DFT results

| compound | space group | system | theory | result | expt. |
|---|---|---|---|---|---|
| PtS2Se2Zr | - | two-dimensional structure, +3.2% biaxial strain in its plane | PBE | E(ε) − E(0) 17.77 meV/atom; avg. in-plane σ2D (tension > 0) 2.243 N/m | - |
| CuInSe2 | P-4m2 | at 2 GPa | revPBE+D3(BJ) | volume 23.3 Å³/atom | CuInSe2 (I-42d) at ambient pressure: volume 24.26 Å³/atom (diffraction) |
| galena (PbS) | - | +1.5% uniaxial strain along [001] | PET-OMat-S (machine-learned potential) | E(ε) − E(0) 2.031 meV/atom; uniaxial tensile stress (negative in compression) 1.569 GPa | - |
| Li2Pt | P63/mmc | - | optB88-vdW | average DOS within approximately ±0.2 eV of the Fermi level 0.140 states/eV per atom | - |
| ordered Ge0.5Sn0.5O2 | Cmmm, no. 65 | -3% uniaxial strain along [010] | rigid-ion Morse (force field) | E(ε) − E(0) 15.31 meV/atom; uniaxial tensile stress (negative in compression) -15.86 GPa | - |
| 2H-CuGaO2 | - | - | LDA | frequency of the lowest Γ-point optical mode (negative values denote imaginary frequencies) 51.39 cm⁻¹ | - |
| In2AlAs3 | I-4m2 | - | rev-vdW-DF2 | frequency of the lowest Γ-point optical mode (negative values denote imaginary frequencies) 46.28 cm⁻¹ | - |
| ordered In0.5Ga0.5As0.5Sb0.5 | R3m, no. 160 | - | revPBE | average DOS within approximately ±0.2 eV of the Fermi level 0.103 states/eV per atom | - |